C4H5ErN2O7S (P21/c): calculated and measured properties

Volume. Calculations give 9.96 Å³/atom with r2SCAN+rVV10. In the lab it is 10.30 Å³/atom (293 K, diffraction).